Relaxed structures from a DFT study of Fe on C's site in Si2CN4 (Aea2)

They can include metastable forms and reference structures, such as a clean host or a free molecule. Learned potentials proposed many of the starting structures, and made any amorphous part.

A periodic cell (11 C, 1 Fe, 48 N and 24 Si atoms, charge -2, net moment 4 μB), relaxed in DD-RSH-CAM with forces of up to 0.22 eV/Å left:
84
Lattice="10.9346 0 0 5.4673 -6.963 -7.2743 5.4673 6.963 -7.2743" pbc="T T T"
C 16.413 -0.003 -14.374
Fe 21.142 0.039 -13.615
C 19.392 -0.024 -12.187
N 19.252 -1.24 -11.854
N 13.926 -1.123 -11.885
C 13.685 0.045 -11.944
N 18.89 1.086 -11.853
N 13.462 1.216 -11.944
Si 7.67 -4.132 -9.678
Si 13.177 -4.139 -9.698
Si 10.432 -2.84 -9.727
Si 15.887 -2.806 -9.697
Si 11.45 2.841 -9.727
Si 16.943 2.805 -9.699
Si 8.711 4.144 -9.703
Si 14.219 4.119 -9.681
N 10.777 -1.182 -9.55
C 10.944 -0.001 -9.576
N 11.12 1.18 -9.57
N 16.15 -1.157 -9.51
C 16.405 0.003 -9.513
N 16.637 1.166 -9.461
N 11.674 -3.754 -8.938
N 17.14 -3.664 -8.923
N 8.948 -3.223 -8.94
N 14.395 -3.204 -8.931
N 7.499 3.204 -8.932
N 12.939 3.215 -8.944
N 15.687 3.676 -8.932
N 10.215 3.752 -8.934
Si 11.519 -4.151 -7.272
Si 8.801 -2.802 -7.283
Si 14.194 -2.783 -7.268
Si 7.689 2.789 -7.274
Si 13.091 2.796 -7.281
Si 10.378 4.146 -7.271
Si 5.963 -3.967 -7.215
C 13.451 -0.041 -7.158
Si 15.904 4.008 -7.217
N 11.145 -5.793 -7.093
N 13.554 -1.225 -7.147
N 8.562 -1.145 -7.107
C 8.409 0.033 -7.144
N 13.303 1.135 -7.139
N 8.293 1.215 -7.143
N 10.741 5.786 -7.08
N 5.451 5.463 -6.781
N 5.414 -5.375 -6.737
N 13.028 -3.818 -6.515
N 7.529 -3.611 -6.506
N 10.289 -3.22 -6.507
N 15.736 -2.804 -6.533
N 6.162 2.885 -6.526
N 11.6 3.206 -6.508
N 14.357 3.589 -6.498
N 8.871 3.804 -6.51
Si 7.652 -4.096 -4.879
Si 14.215 4.126 -4.87
Si 13.181 -4.253 -4.845
Si 10.434 -2.843 -4.834
Si 4.909 -2.742 -4.832
Si 6.037 2.767 -4.832
Si 11.473 2.819 -4.834
Si 8.739 4.19 -4.845
N 10.753 -1.188 -4.626
C 10.937 -0.01 -4.646
N 11.114 1.169 -4.632
N 5.169 -1.14 -4.356
C 5.48 0.006 -4.419
N 5.798 1.15 -4.404
N 11.663 -3.785 -4.094
N 6.172 -3.679 -4.095
N 3.432 -3.233 -4.086
N 8.919 -3.209 -4.083
N 7.525 3.241 -4.083
N 12.979 3.162 -4.083
N 4.781 3.69 -4.094
N 10.238 3.763 -4.09
N 2.898 -1.178 -2.211
N 8.419 -1.183 -2.208
C 2.699 -0.001 -2.202
C 8.242 -0.005 -2.241
N 2.517 1.176 -2.174
N 8.059 1.175 -2.233

A periodic cell (11 C, 1 Fe, 48 N and 24 Si atoms, net moment 2 μB), relaxed in DD-RSH-CAM:
84
Lattice="10.9346 0 0 5.4673 -6.963 -7.2743 5.4673 6.963 -7.2743" pbc="T T T"
C 16.385 0.012 -14.352
Fe 10.404 -0.174 -13.373
N 19.679 -1.066 -12.149
C 19.168 0.03 -11.975
N 13.872 -1.153 -11.879
C 13.673 0.023 -11.914
N 18.795 1.142 -11.85
N 13.466 1.197 -11.902
Si 13.165 -4.159 -9.688
Si 7.683 -4.113 -9.695
Si 10.435 -2.827 -9.705
Si 15.876 -2.826 -9.692
Si 11.436 2.841 -9.709
Si 16.931 2.794 -9.715
Si 14.191 4.127 -9.691
Si 8.697 4.157 -9.69
N 10.762 -1.173 -9.537
N 16.217 -1.192 -9.481
C 10.929 0.009 -9.539
C 16.429 -0.022 -9.527
N 16.654 1.145 -9.541
N 11.086 1.19 -9.527
N 15.657 3.629 -8.951
N 11.66 -3.759 -8.932
N 17.124 -3.731 -8.93
N 8.934 -3.197 -8.942
N 14.38 -3.206 -8.929
N 7.482 3.198 -8.936
N 12.931 3.217 -8.944
N 10.205 3.773 -8.937
Si 11.473 -4.141 -7.267
Si 8.758 -2.81 -7.277
Si 14.183 -2.792 -7.273
Si 7.701 2.783 -7.276
Si 13.1 2.81 -7.287
Si 15.924 3.936 -7.286
Si 10.38 4.162 -7.272
Si 5.974 -4.03 -7.238
N 11.104 -5.774 -7.053
N 8.42 -1.179 -7.063
N 13.692 -1.194 -7.081
C 8.315 0.005 -7.114
C 13.553 -0.013 -7.113
N 8.228 1.19 -7.13
N 13.392 1.165 -7.109
N 5.721 5.419 -7.061
N 10.739 5.798 -7.055
N 5.316 -5.478 -6.757
N 12.989 -3.794 -6.513
N 7.517 -3.718 -6.522
N 10.257 -3.183 -6.512
N 15.705 -3.001 -6.512
N 6.171 2.935 -6.501
N 11.619 3.231 -6.513
N 14.379 3.668 -6.525
N 8.879 3.788 -6.509
Si 7.651 -4.123 -4.861
Si 14.259 4.128 -4.888
Si 13.101 -4.122 -4.843
Si 4.907 -2.785 -4.823
Si 10.386 -2.78 -4.846
Si 6.037 2.747 -4.809
Si 11.479 2.855 -4.845
Si 8.731 4.166 -4.841
N 10.713 -1.132 -4.634
C 10.966 0.034 -4.639
N 11.224 1.199 -4.609
N 5.172 -1.164 -4.469
C 5.454 -0.01 -4.474
N 5.731 1.145 -4.411
N 6.153 -3.724 -4.093
N 11.617 -3.728 -4.092
N 3.417 -3.244 -4.077
N 8.882 -3.177 -4.096
N 7.524 3.206 -4.076
N 12.974 3.321 -4.082
N 4.8 3.734 -4.1
N 10.235 3.767 -4.088
C 2.711 0.016 -2.267
N 2.554 1.201 -2.27
N 2.88 -1.164 -2.245
C 8.252 -0.009 -2.193
N 8.043 1.164 -2.2
N 8.461 -1.184 -2.139

A periodic cell (11 C, 1 Fe, 48 N and 24 Si atoms, charge -4, net moment 2 μB), relaxed in DD-RSH-CAM with forces of up to 0.11 eV/Å left:
84
Lattice="10.9346 0 0 5.4673 -6.963 -7.2743 5.4673 6.963 -7.2743" pbc="T T T"
C 16.391 0.045 -14.338
N 13.823 -1.137 -11.902
C 13.662 0.048 -11.93
N 13.529 1.231 -11.891
N 18.858 1.197 -11.825
C 19.115 0.022 -11.689
N 19.332 -1.127 -11.505
Si 7.72 -3.995 -9.773
Si 13.205 -4.302 -9.653
Si 10.473 -2.806 -9.723
Si 15.898 -2.784 -9.685
Si 11.442 2.848 -9.739
Si 16.936 2.889 -9.675
Si 8.742 4.238 -9.716
C 10.89 0.039 -9.597
N 10.909 1.232 -9.647
Si 14.14 4.232 -9.633
N 10.86 -1.15 -9.508
N 16.117 -1.095 -9.489
C 16.415 0.056 -9.5
N 16.709 1.214 -9.471
N 17.19 -3.623 -8.961
N 12.945 3.089 -8.957
N 11.687 -3.726 -8.922
N 14.41 -3.208 -8.945
N 8.972 -3.142 -8.935
N 7.513 3.305 -8.941
N 15.672 3.718 -8.896
N 10.238 3.826 -8.946
N 12.748 0.841 -7.363
Si 6.041 -4.233 -7.286
Si 11.5 -4.113 -7.272
Si 14.254 -2.879 -7.278
Si 8.785 -2.763 -7.274
Si 13.013 2.538 -7.313
Si 7.687 2.892 -7.281
Si 10.414 4.186 -7.273
C 13.308 -0.202 -7.207
N 8.151 1.261 -7.153
Si 15.623 3.788 -7.167
N 5.776 -5.778 -7.079
N 8.495 -1.094 -7.097
C 8.315 0.081 -7.137
N 11.05 -5.735 -7.024
N 13.838 -1.251 -7.023
N 10.762 5.826 -7.034
N 13.004 -3.796 -6.496
N 7.555 -3.643 -6.508
N 10.294 -3.131 -6.499
N 15.761 -3.122 -6.537
N 6.201 3.158 -6.508
N 11.607 3.215 -6.529
N 8.901 3.839 -6.51
N 14.377 2.863 -6.427
N 15.106 5.173 -6.398
Si 14.377 4.282 -5.08
Si 7.696 -4.08 -4.866
Si 4.955 -2.789 -4.882
Si 13.147 -4.142 -4.819
Si 10.4 -2.747 -4.817
Si 6.062 2.814 -4.824
Si 11.531 2.924 -4.835
Si 8.735 4.181 -4.822
N 5.241 -1.156 -4.587
N 10.758 -1.09 -4.638
C 5.509 0.005 -4.625
C 10.962 0.088 -4.621
N 5.751 1.163 -4.641
N 11.186 1.259 -4.585
N 6.187 -3.705 -4.108
N 11.65 -3.673 -4.065
N 3.452 -3.177 -4.092
N 8.924 -3.173 -4.06
N 7.565 3.187 -4.067
N 13.018 3.371 -4.147
N 4.823 3.726 -4.076
N 10.264 3.845 -4.097
N 2.635 1.288 -2.365
C 2.779 0.112 -2.312
N 8.224 -1.179 -2.22
N 2.942 -1.078 -2.249
N 7.92 1.08 -2.164
C 8.516 -0.004 -1.682
Fe 9.912 -0.067 -0.092

A periodic cell (11 C, 1 Fe, 48 N and 24 Si atoms, charge -4, net moment 4 μB), relaxed in DD-RSH-CAM with forces of up to 0.13 eV/Å left:
84
Lattice="10.9346 0 0 5.4673 -6.963 -7.2743 5.4673 6.963 -7.2743" pbc="T T T"
C 16.392 0.044 -14.34
N 13.832 -1.134 -11.9
C 13.667 0.05 -11.928
N 13.534 1.232 -11.885
N 18.853 1.194 -11.811
C 19.101 0.018 -11.694
N 19.308 -1.136 -11.521
Si 7.721 -4 -9.772
Si 13.196 -4.298 -9.662
Si 10.469 -2.806 -9.723
Si 15.902 -2.794 -9.677
Si 11.443 2.848 -9.737
Si 16.932 2.886 -9.673
Si 8.739 4.234 -9.715
C 10.89 0.039 -9.597
N 10.917 1.232 -9.645
Si 14.138 4.229 -9.637
N 10.852 -1.15 -9.51
N 16.122 -1.104 -9.481
C 16.409 0.051 -9.493
N 16.691 1.212 -9.465
N 17.189 -3.642 -8.955
N 12.945 3.091 -8.956
N 11.684 -3.725 -8.922
N 14.41 -3.22 -8.947
N 8.97 -3.142 -8.934
N 7.513 3.296 -8.943
N 15.673 3.728 -8.898
N 10.234 3.821 -8.947
N 12.775 0.853 -7.352
Si 6.047 -4.242 -7.272
Si 11.5 -4.111 -7.272
Si 14.255 -2.883 -7.281
Si 8.787 -2.761 -7.274
Si 13.015 2.552 -7.311
Si 7.687 2.892 -7.281
Si 10.413 4.184 -7.275
C 13.322 -0.198 -7.202
Si 15.637 3.816 -7.17
N 8.504 -1.091 -7.098
C 8.32 0.084 -7.135
N 8.153 1.263 -7.148
N 5.804 -5.783 -7.006
N 11.055 -5.736 -7.026
N 13.836 -1.255 -7.024
N 10.76 5.825 -7.036
N 13.007 -3.801 -6.495
N 7.558 -3.634 -6.504
N 10.294 -3.133 -6.497
N 15.76 -3.126 -6.538
N 6.201 3.155 -6.51
N 11.603 3.213 -6.527
N 8.902 3.84 -6.509
N 14.372 2.913 -6.428
N 15.167 5.199 -6.37
Si 14.386 4.289 -5.082
Si 7.694 -4.082 -4.866
Si 4.953 -2.792 -4.884
Si 13.146 -4.145 -4.817
Si 10.403 -2.751 -4.815
Si 6.061 2.812 -4.827
Si 11.532 2.92 -4.832
Si 8.738 4.184 -4.821
N 5.745 1.162 -4.653
N 5.231 -1.157 -4.593
N 10.758 -1.095 -4.637
C 5.502 0.003 -4.633
C 10.959 0.084 -4.621
N 11.18 1.255 -4.586
N 6.187 -3.701 -4.105
N 11.65 -3.679 -4.063
N 3.449 -3.178 -4.092
N 8.924 -3.171 -4.061
N 7.563 3.192 -4.072
N 13.018 3.363 -4.145
N 4.826 3.725 -4.077
N 10.266 3.844 -4.093
N 2.636 1.284 -2.359
N 8.196 -1.185 -2.253
C 2.778 0.107 -2.309
N 2.94 -1.083 -2.246
N 7.891 1.075 -2.21
C 8.505 -0.004 -1.742
Fe 9.898 -0.041 -0.097

A periodic cell (11 C, 1 Fe, 48 N and 24 Si atoms, charge -1, net moment 1 μB), relaxed in DD-RSH-CAM with forces of up to 0.12 eV/Å left:
84
Lattice="10.9346 0 0 5.4673 -6.963 -7.2743 5.4673 6.963 -7.2743" pbc="T T T"
C 16.383 0.008 -14.363
Fe 10.167 -0.13 -13.366
C 19.43 0.172 -12.192
N 19.683 -1.079 -12.139
N 13.881 -1.148 -11.881
C 13.676 0.027 -11.924
N 13.475 1.202 -11.913
N 18.681 1.081 -11.76
Si 13.169 -4.152 -9.687
Si 7.687 -4.115 -9.703
Si 10.437 -2.832 -9.709
Si 15.885 -2.819 -9.688
Si 11.441 2.832 -9.709
Si 16.928 2.796 -9.71
Si 8.698 4.141 -9.702
Si 14.195 4.126 -9.69
N 10.783 -1.183 -9.52
N 16.216 -1.184 -9.479
C 10.937 0 -9.542
C 16.409 -0.008 -9.497
N 11.095 1.182 -9.531
N 16.585 1.165 -9.457
N 11.666 -3.76 -8.93
N 17.133 -3.727 -8.929
N 8.94 -3.206 -8.939
N 14.387 -3.208 -8.924
N 7.484 3.198 -8.93
N 12.938 3.206 -8.942
N 15.667 3.669 -8.95
N 10.207 3.763 -8.935
Si 11.483 -4.147 -7.263
Si 8.771 -2.809 -7.277
Si 14.181 -2.815 -7.259
Si 7.69 2.796 -7.271
Si 13.112 2.804 -7.278
Si 15.918 3.993 -7.278
Si 10.388 4.155 -7.272
Si 5.98 -4.05 -7.237
N 11.074 -5.775 -7.083
N 8.454 -1.169 -7.08
N 13.699 -1.207 -7.076
C 8.315 0.012 -7.111
C 13.548 -0.028 -7.109
N 13.373 1.149 -7.106
N 8.195 1.195 -7.101
N 5.655 5.5 -7.051
N 10.749 5.791 -7.066
N 5.354 -5.505 -6.763
N 12.994 -3.819 -6.507
N 7.524 -3.705 -6.522
N 10.267 -3.185 -6.507
N 15.711 -3.013 -6.511
N 6.168 2.978 -6.499
N 11.622 3.222 -6.512
N 14.383 3.656 -6.521
N 8.885 3.787 -6.508
Si 7.656 -4.118 -4.864
Si 14.259 4.186 -4.887
Si 13.114 -4.231 -4.827
Si 4.898 -2.8 -4.82
Si 10.405 -2.793 -4.837
Si 6.035 2.756 -4.814
Si 11.488 2.858 -4.838
Si 8.736 4.171 -4.841
N 10.719 -1.136 -4.633
C 10.958 0.033 -4.639
N 11.195 1.202 -4.61
N 5.151 -1.167 -4.471
C 5.465 -0.02 -4.496
N 5.778 1.128 -4.46
N 6.164 -3.716 -4.088
N 11.625 -3.732 -4.083
N 3.416 -3.261 -4.08
N 8.889 -3.177 -4.095
N 7.527 3.213 -4.075
N 12.983 3.3 -4.088
N 4.795 3.709 -4.089
N 10.238 3.772 -4.084
C 2.715 0.008 -2.262
N 2.555 1.193 -2.257
N 2.888 -1.171 -2.247
N 8.424 -1.186 -2.158
C 8.237 -0.009 -2.204
N 8.045 1.167 -2.212

A periodic cell (11 C, 1 Fe, 48 N and 24 Si atoms, charge -1, net moment 3 μB), relaxed in DD-RSH-CAM with forces of up to 0.12 eV/Å left:
84
Lattice="10.9346 0 0 5.4673 -6.963 -7.2743 5.4673 6.963 -7.2743" pbc="T T T"
C 16.385 0.004 -14.364
Fe 10.171 -0.144 -13.403
N 19.733 -1.065 -12.157
C 19.4 0.16 -12.206
N 13.909 -1.144 -11.87
C 13.682 0.027 -11.916
N 13.456 1.198 -11.908
N 18.689 1.086 -11.782
Si 13.171 -4.154 -9.689
Si 7.689 -4.12 -9.699
Si 10.436 -2.839 -9.709
Si 15.89 -2.832 -9.685
Si 11.441 2.836 -9.708
Si 16.921 2.794 -9.7
Si 8.693 4.138 -9.695
Si 14.202 4.121 -9.684
N 10.776 -1.184 -9.533
N 16.248 -1.203 -9.475
C 10.934 -0.001 -9.549
C 16.429 -0.024 -9.503
N 16.603 1.149 -9.478
N 11.092 1.181 -9.545
N 11.666 -3.761 -8.929
N 17.126 -3.759 -8.92
N 8.938 -3.206 -8.934
N 14.387 -3.206 -8.923
N 7.483 3.191 -8.929
N 12.935 3.206 -8.942
N 15.663 3.65 -8.945
N 10.205 3.761 -8.934
Si 11.484 -4.15 -7.264
Si 8.774 -2.805 -7.273
Si 14.18 -2.809 -7.261
Si 7.683 2.796 -7.267
Si 13.119 2.806 -7.278
Si 10.386 4.15 -7.269
Si 15.928 4.065 -7.27
Si 5.984 -4.046 -7.223
N 11.076 -5.779 -7.08
N 8.452 -1.168 -7.074
N 13.682 -1.211 -7.075
C 8.324 0.015 -7.11
C 13.54 -0.029 -7.112
N 13.371 1.146 -7.113
N 8.217 1.198 -7.106
N 5.517 5.576 -7.072
N 10.757 5.787 -7.064
N 5.354 -5.477 -6.659
N 12.996 -3.818 -6.506
N 7.527 -3.702 -6.515
N 10.271 -3.187 -6.506
N 15.711 -3.008 -6.508
N 6.161 2.967 -6.519
N 11.621 3.214 -6.513
N 14.381 3.65 -6.515
N 8.883 3.791 -6.507
Si 7.657 -4.117 -4.857
Si 14.271 4.165 -4.893
Si 13.11 -4.215 -4.828
Si 4.895 -2.787 -4.814
Si 10.405 -2.794 -4.834
Si 6.039 2.761 -4.836
Si 11.491 2.856 -4.84
Si 8.736 4.17 -4.84
N 10.724 -1.137 -4.635
C 10.969 0.03 -4.636
N 11.217 1.198 -4.604
N 5.13 -1.155 -4.459
C 5.464 -0.012 -4.494
N 5.798 1.129 -4.465
N 6.162 -3.71 -4.088
N 11.623 -3.738 -4.082
N 3.413 -3.263 -4.076
N 8.893 -3.183 -4.093
N 7.523 3.221 -4.074
N 12.98 3.32 -4.079
N 4.795 3.696 -4.085
N 10.237 3.759 -4.081
C 2.718 0.005 -2.265
N 2.57 1.191 -2.27
N 2.887 -1.175 -2.245
N 8.391 -1.192 -2.191
C 8.229 -0.012 -2.22
N 8.055 1.169 -2.208

A periodic cell (11 C, 1 Fe, 48 N and 24 Si atoms, charge +1, net moment 1 μB), relaxed in DD-RSH-CAM with forces of up to 0.25 eV/Å left:
84
Lattice="10.9346 0 0 5.4673 -6.963 -7.2743 5.4673 6.963 -7.2743" pbc="T T T"
C 16.389 0.018 -14.353
Fe 10.408 -0.027 -13.132
N 19.702 -1.059 -12.166
C 19.155 0.03 -11.98
N 13.835 -1.158 -11.901
C 13.664 0.024 -11.923
N 18.797 1.144 -11.86
N 13.454 1.197 -11.912
Si 13.171 -4.162 -9.692
Si 7.689 -4.108 -9.697
Si 10.444 -2.822 -9.711
Si 15.88 -2.825 -9.698
Si 11.438 2.847 -9.717
Si 16.95 2.781 -9.734
Si 14.189 4.135 -9.695
Si 8.704 4.165 -9.698
N 10.772 -1.168 -9.555
N 16.209 -1.188 -9.482
C 10.934 0.015 -9.546
C 16.433 -0.023 -9.526
N 16.67 1.144 -9.536
N 11.083 1.197 -9.54
N 8.942 -3.193 -8.951
N 15.676 3.628 -8.952
N 11.665 -3.758 -8.942
N 17.131 -3.725 -8.936
N 14.388 -3.214 -8.935
N 7.484 3.21 -8.939
N 12.935 3.219 -8.945
N 10.21 3.782 -8.943
Si 11.476 -4.14 -7.276
Si 5.993 -4.024 -7.251
Si 8.767 -2.812 -7.284
Si 14.19 -2.797 -7.282
Si 7.733 2.77 -7.294
Si 13.067 2.789 -7.293
Si 15.864 3.776 -7.291
Si 10.378 4.173 -7.277
N 11.113 -5.771 -7.055
N 8.43 -1.18 -7.072
N 13.705 -1.199 -7.085
C 8.329 0.001 -7.121
C 13.553 -0.022 -7.12
N 8.247 1.189 -7.135
N 13.385 1.157 -7.119
N 10.739 5.804 -7.051
N 5.479 5.391 -6.853
N 5.357 -5.496 -6.805
N 12.997 -3.799 -6.522
N 7.526 -3.717 -6.526
N 10.263 -3.182 -6.519
N 15.711 -3.026 -6.517
N 6.191 2.944 -6.511
N 11.608 3.231 -6.517
N 14.364 3.641 -6.515
N 8.87 3.804 -6.519
Si 7.659 -4.115 -4.864
Si 13.098 -4.103 -4.852
Si 10.387 -2.772 -4.855
Si 14.254 4.121 -4.874
Si 4.912 -2.783 -4.831
Si 6.048 2.741 -4.802
Si 11.474 2.854 -4.847
Si 8.737 4.166 -4.844
N 10.717 -1.13 -4.629
C 10.967 0.036 -4.637
N 11.225 1.202 -4.605
N 5.17 -1.163 -4.476
C 5.447 -0.01 -4.487
N 5.716 1.149 -4.432
N 6.155 -3.727 -4.103
N 11.617 -3.723 -4.099
N 3.423 -3.247 -4.083
N 8.889 -3.175 -4.093
N 7.532 3.201 -4.083
N 12.971 3.325 -4.083
N 4.814 3.75 -4.118
N 10.239 3.778 -4.093
C 2.709 0.02 -2.27
N 2.561 1.204 -2.279
N 2.85 -1.166 -2.224
C 8.269 -0.011 -2.184
N 8.041 1.157 -2.207
N 8.503 -1.182 -2.107

A periodic cell (11 C, 1 Fe, 48 N and 24 Si atoms, charge +1, net moment 5 μB), relaxed in DD-RSH-CAM:
84
Lattice="10.9346 0 0 5.4673 -6.963 -7.2743 5.4673 6.963 -7.2743" pbc="T T T"
C 16.385 0.016 -14.341
Fe 10.441 -0.232 -13.286
N 19.769 -1.011 -12.225
C 19.196 0.069 -12.001
N 13.846 -1.165 -11.889
C 13.662 0.014 -11.912
N 13.436 1.185 -11.898
N 18.827 1.17 -11.868
Si 13.158 -4.158 -9.685
Si 7.681 -4.11 -9.696
Si 10.431 -2.825 -9.701
Si 15.876 -2.827 -9.691
Si 11.428 2.839 -9.704
Si 16.932 2.794 -9.716
Si 14.181 4.132 -9.687
Si 8.698 4.169 -9.684
N 10.76 -1.172 -9.552
N 16.653 1.146 -9.554
N 16.245 -1.197 -9.484
C 10.92 0.011 -9.527
C 16.44 -0.025 -9.533
N 11.066 1.193 -9.51
N 15.657 3.637 -8.951
N 11.651 -3.761 -8.933
N 17.112 -3.757 -8.928
N 8.926 -3.19 -8.944
N 14.377 -3.205 -8.931
N 7.482 3.204 -8.937
N 12.926 3.213 -8.949
N 10.206 3.783 -8.938
Si 11.46 -4.139 -7.267
Si 8.746 -2.814 -7.276
Si 14.186 -2.795 -7.277
Si 7.708 2.781 -7.281
Si 13.088 2.802 -7.293
Si 15.899 3.909 -7.294
Si 10.383 4.168 -7.273
Si 5.981 -4.055 -7.247
N 8.394 -1.187 -7.058
N 13.759 -1.186 -7.058
C 8.284 -0.004 -7.103
C 13.583 -0.01 -7.099
N 8.186 1.181 -7.113
N 13.394 1.163 -7.1
N 11.103 -5.769 -7.036
N 5.677 5.429 -7.018
N 10.747 5.801 -7.043
N 5.408 -5.595 -6.807
N 12.979 -3.778 -6.513
N 7.508 -3.741 -6.519
N 10.246 -3.176 -6.511
N 15.697 -3.082 -6.503
N 6.175 2.983 -6.501
N 11.617 3.228 -6.512
N 14.368 3.682 -6.53
N 8.881 3.785 -6.511
Si 7.654 -4.125 -4.851
Si 14.257 4.125 -4.889
Si 13.089 -4.068 -4.844
Si 4.913 -2.791 -4.823
Si 10.374 -2.765 -4.847
Si 6.035 2.751 -4.809
Si 11.477 2.857 -4.845
Si 8.733 4.155 -4.841
N 10.701 -1.122 -4.632
C 10.969 0.041 -4.634
N 11.243 1.203 -4.596
N 5.214 -1.175 -4.503
C 5.457 -0.013 -4.51
N 5.698 1.151 -4.456
N 6.141 -3.756 -4.099
N 11.607 -3.716 -4.091
N 3.414 -3.221 -4.077
N 8.874 -3.17 -4.091
N 7.522 3.199 -4.077
N 12.967 3.354 -4.078
N 4.801 3.756 -4.107
N 10.232 3.764 -4.085
C 2.716 0.026 -2.275
N 2.563 1.21 -2.286
N 2.876 -1.155 -2.237
C 8.251 -0.008 -2.182
N 8.047 1.166 -2.195
N 8.466 -1.182 -2.106

A periodic cell (12 C, 48 N and 24 Si atoms), relaxed in DD-RSH-CAM with forces of up to 0.29 eV/Å left:
84
Lattice="10.9346 0 0 5.4673 -6.963 -7.2743 5.4673 6.963 -7.2743" pbc="T T T"
C 10.932 -0.021 -14.343
C 16.392 -0.004 -14.34
N 13.853 -1.183 -11.892
N 19.334 -1.184 -11.912
C 13.663 -0.007 -11.911
C 19.13 -0.01 -11.926
N 13.472 1.17 -11.888
N 18.925 1.165 -11.902
Si 7.669 -4.154 -9.688
Si 13.134 -4.155 -9.685
Si 10.398 -2.828 -9.691
Si 15.87 -2.826 -9.687
Si 11.457 2.809 -9.687
Si 16.93 2.807 -9.687
Si 8.724 4.137 -9.691
Si 14.189 4.135 -9.684
N 10.748 -1.188 -9.474
N 16.202 -1.185 -9.473
C 10.926 -0.009 -9.496
C 16.402 -0.01 -9.49
N 11.103 1.169 -9.479
N 16.603 1.165 -9.466
N 11.629 -3.768 -8.93
N 17.1 -3.771 -8.93
N 8.896 -3.209 -8.928
N 14.366 -3.21 -8.931
N 7.495 3.199 -8.927
N 12.959 3.191 -8.927
N 15.692 3.741 -8.931
N 10.228 3.756 -8.93
Si 6.001 -4.166 -7.264
Si 11.462 -4.152 -7.262
Si 8.725 -2.823 -7.262
Si 14.203 -2.831 -7.263
Si 7.665 2.81 -7.263
Si 13.125 2.804 -7.261
Si 10.396 4.141 -7.262
Si 15.859 4.126 -7.264
N 5.674 -5.811 -7.056
C 8.196 -0.007 -7.067
C 13.665 -0.016 -7.063
N 8.017 1.171 -7.056
N 13.423 1.152 -7.064
N 10.731 5.784 -7.051
N 11.118 -5.791 -7.04
N 8.373 -1.186 -7.038
N 13.905 -1.185 -7.021
N 16.19 5.769 -7.043
N 7.501 -3.775 -6.501
N 12.966 -3.762 -6.507
N 10.23 -3.209 -6.508
N 15.701 -3.231 -6.505
N 6.16 3.192 -6.503
N 11.627 3.202 -6.501
N 14.364 3.731 -6.494
N 8.894 3.753 -6.503
Si 7.669 -4.152 -4.832
Si 13.128 -4.155 -4.841
Si 4.932 -2.834 -4.841
Si 10.403 -2.825 -4.841
Si 5.997 2.802 -4.836
Si 11.457 2.81 -4.836
Si 8.726 4.139 -4.836
Si 14.194 4.134 -4.838
N 5.262 -1.191 -4.631
N 10.739 -1.184 -4.622
C 5.464 -0.016 -4.646
C 10.929 -0.007 -4.641
N 5.665 1.159 -4.621
N 11.119 1.169 -4.619
N 6.164 -3.766 -4.078
N 11.627 -3.77 -4.078
N 3.43 -3.221 -4.081
N 8.901 -3.207 -4.077
N 7.498 3.195 -4.078
N 12.96 3.197 -4.079
N 4.762 3.744 -4.084
N 10.227 3.751 -4.078
N 2.921 -1.183 -2.212
N 8.389 -1.186 -2.191
C 2.731 -0.006 -2.224
C 8.197 -0.01 -2.216
N 2.542 1.17 -2.197
N 8.006 1.167 -2.199

A periodic cell (11 C, 1 Fe, 48 N and 24 Si atoms, charge +2, net moment 2 μB), relaxed in HSE06 with forces of up to 0.18 eV/Å left:
84
Lattice="10.9346 0 0 5.4673 -6.963 -7.2743 5.4673 6.963 -7.2743" pbc="T T T"
C 16.364 0.03 -14.295
Fe 10.501 -0.169 -13.278
N 19.855 -0.962 -12.285
C 19.233 0.1 -12.024
N 13.77 -1.19 -11.851
C 13.646 0.004 -11.873
N 13.467 1.191 -11.858
N 18.804 1.177 -11.843
Si 13.14 -4.18 -9.689
Si 7.687 -4.094 -9.721
Si 10.425 -2.804 -9.689
Si 15.86 -2.844 -9.694
Si 11.419 2.845 -9.701
Si 16.952 2.765 -9.739
Si 14.177 4.138 -9.698
Si 8.696 4.183 -9.697
N 10.783 -1.167 -9.489
C 16.451 -0.054 -9.49
C 10.909 0.026 -9.478
N 16.686 1.12 -9.538
N 11.02 1.22 -9.458
N 16.236 -1.228 -9.397
N 8.902 -3.151 -8.953
N 7.495 3.189 -8.951
N 12.935 3.198 -8.962
N 15.673 3.625 -8.973
N 10.213 3.833 -8.955
N 11.628 -3.783 -8.947
N 17.092 -3.82 -8.947
N 14.356 -3.216 -8.945
Si 6.007 -4.078 -7.266
Si 11.441 -4.133 -7.272
Si 8.737 -2.81 -7.278
Si 14.167 -2.813 -7.294
Si 7.733 2.781 -7.298
Si 13.065 2.79 -7.303
Si 15.843 3.825 -7.323
Si 10.377 4.187 -7.277
C 8.229 -0.016 -7.05
C 13.614 -0.015 -7.067
N 8.16 1.182 -7.059
N 13.434 1.169 -7.063
N 11.061 -5.747 -6.985
N 8.303 -1.207 -6.994
N 13.79 -1.199 -7.024
N 10.744 5.805 -6.989
N 5.539 5.411 -6.875
N 5.381 -5.614 -6.689
N 7.524 -3.802 -6.532
N 12.975 -3.8 -6.529
N 10.248 -3.134 -6.524
N 15.691 -3.15 -6.525
N 6.177 3.018 -6.514
N 11.598 3.215 -6.529
N 14.352 3.692 -6.531
N 8.863 3.816 -6.523
Si 13.077 -4.063 -4.856
Si 10.375 -2.737 -4.853
Si 14.269 4.171 -4.888
Si 7.66 -4.133 -4.842
Si 4.918 -2.82 -4.834
Si 6.016 2.758 -4.796
Si 11.473 2.884 -4.85
Si 8.715 4.15 -4.84
N 5.255 -1.199 -4.567
N 10.735 -1.108 -4.597
C 5.435 -0.018 -4.561
C 10.988 0.066 -4.598
N 5.604 1.167 -4.501
N 11.252 1.237 -4.55
N 6.134 -3.787 -4.105
N 11.591 -3.725 -4.106
N 3.408 -3.209 -4.093
N 8.863 -3.136 -4.107
N 7.521 3.152 -4.091
N 12.962 3.416 -4.091
N 4.813 3.798 -4.108
N 10.229 3.801 -4.098
C 2.723 0.04 -2.29
N 2.617 1.235 -2.324
N 2.823 -1.155 -2.215
N 8.012 1.148 -2.164
C 8.255 -0.023 -2.134
N 8.517 -1.195 -2.028
